DFT results

With r2SCAN+rVV10, we obtain for MgTeO4 (Cmmm, no. 65) a ΔEf of -1.82 eV/atom.
As measured, BN (P63/mmc) has a volume of 9.04 Å³/atom (diffraction). Calculations on h-BN (P6_3/mmc, no. 194) with r2SCAN+D4 yield a V/N of 9.0 Å³/atom.
Calculations on Tl2Ac2SnTe5 (Cm, no. 8) with r2SCAN+rVV10 yield a minimum optical phonon frequency at q = 0 of 32 cm^-1 and a highest vibrational frequency of 142 cm^-1.
With r2SCAN+rVV10, we obtain for La2Al2I (P6_3/mmc, no. 194) a ΔEf of -0.93 eV/atom.